Simulation summary

B20 MnSi ([001] axis strained uniaxially by +1.5%) was studied in MACE-MPA-0 (machine-learned potential), where its mean atomic volume equals 12 A^3/atom. Measurements on unstrained MnSi (P213) find a volume of 11.82 Å³/atom (diffraction).

Within DFT (r2SCAN), tetragonal Ti3MnPd4 (space group #123) is found to have a mean atomic volume of 15 A^3/atom.

cubic Mg6SnSiNF (space group #216) was studied in LDA+SOC, where its mean atomic volume equals 16 A^3/atom.

Ta2CrCo (space group P4/mmm) was studied in vdW-DF, where its mean atomic volume equals 15 A^3/atom.

hexagonal U3O8 (Amm2 symmetry before relaxation) was studied in MACE-MPA-0 (machine-learned potential), where its mean atomic volume equals 15 A^3/atom. When U3O8 (C222) is measured, the volume is 15.08 Å³/atom (diffraction).

NiAs-type BaO (-1.6% (11-20) biaxial strain) was studied in DFT (LDA), where its mean atomic volume equals 19 A^3/atom.

Within DFT (PBEsol), monoclinic RbSeO2F (space group #11) (-0.8% (001) biaxial strain) is found to have a mean atomic volume of 20 A^3/atom.

Within DFT (PBEsol), trigonal KLi2LaBi2 (space group #164) is found to have a mean atomic volume of 30 A^3/atom.

orthorhombic Pt2CuAl (space group #65) was studied in r²SCAN+D3(BJ)-ATM, where its mean atomic volume equals 14 A^3/atom.

Within DFT (r2SCAN), monoclinic Mg8Pt4Pd2ZnIn (space group #10) is found to have a mean atomic volume of 16 A^3/atom.

orthorhombic Cu2HgSnSe4 (space group #25) was studied in DFT (PBEsol), where its mean atomic volume equals 24 A^3/atom. Experiment gives Cu2HgSnSe4 (I-42m) a volume of 24.25 Å³/atom (diffraction).

Within DFT (r2SCAN), orthorhombic NbV2C (space group #63) is found to have a mean atomic volume of 12 A^3/atom.

Within CHGNet 0.3.0 (machine-learned potential), tetragonal LaAu6Si2 (space group #123) (+1.6% (001) biaxial strain) is found to have a mean atomic volume of 19 A^3/atom.

Within DFT (r2SCAN), monoclinic Cs2Hg2Te3 (space group #12) is found to have a mean atomic volume of 43 A^3/atom.

vacancy-ordered double perovskite Rb2PtCl6 (+1% (001) biaxial strain) was studied in DFT (r2SCAN), where its mean atomic volume equals 28 A^3/atom. In the lab, unstrained Rb2PtCl6 (Fm-3m) shows a volume of 26.81 Å³/atom (diffraction).

orthorhombic VFeCoRh (space group #47) was studied in SevenNet-l3i5 (machine-learned potential), where its mean atomic volume equals 12 A^3/atom.

cubic Co7Si (space group #225) was studied in PET-OMat-S (machine-learned potential), where its mean atomic volume equals 11 A^3/atom.

Within DFT (r2SCAN), orthorhombic In4CSeS (space group #74) is found to have a mean atomic volume of 24 A^3/atom.

Within PET-OMAD-S (machine-learned potential), Be8CoIrAl2 (space group P-4m2) (-1% uniaxial strain along [100]) is found to have a mean atomic volume of 9 A^3/atom.

Within GFN1-xTB (tight binding), trigonal SnGe3 (space group #156) is found to have a mean atomic volume of 26 A^3/atom.

Within SCAN, Ba2Lu2O5 (space group P4/mmm) (at 20 GPa) is found to have a mean atomic volume of 15 A^3/atom.

trigonal InAlAs2 (space group #156) (-3% (11-20) biaxial strain) was studied in hybrid DFT (HSE06), where its mean atomic volume equals 25 A^3/atom.

orthorhombic V4Cu (space group #69) (under an applied pressure of 12 GPa) was studied in HISS, where its mean atomic volume equals 12 A^3/atom.

Within DFT (PBEsol), orthorhombic WMo11 (space group #71) is found to have a mean atomic volume of 15 A^3/atom.

Within DFT (r2SCAN), KPH (space group P1) (-1.5% uniaxial strain along [100]) is found to have a mean atomic volume of 25 A^3/atom.

monoclinic Li2Sn3PbTe6 (space group #12) was studied in DFT (PBEsol), where its mean atomic volume equals 29 A^3/atom.

Within rev-vdW-DF2, SnPt3Te8 (space group P-3m1) is found to have a mean atomic volume of 26 A^3/atom.

tetragonal FePt3 (space group #139) was studied in DFT (PBEsol), where its mean atomic volume equals 14 A^3/atom. Measurements on FePt3 (Pm-3m) find a volume of 14.42 Å³/atom (diffraction).

HfSc3Zn2Al6 (space group R3m) was studied in DFT (r2SCAN), where its mean atomic volume equals 17 A^3/atom.

Within Stillinger-Weber (force field), HgCd2S2Se (space group P3m1) is found to have a mean atomic volume of 26 A^3/atom.

monoclinic CaMg5AlGa (space group #15) was studied in PET-MAD-S 1.6 (machine-learned potential), where its mean atomic volume equals 24 A^3/atom.

Within HISS, orthorhombic Mg5Ag6Pb (space group #71) is found to have a mean atomic volume of 19 A^3/atom.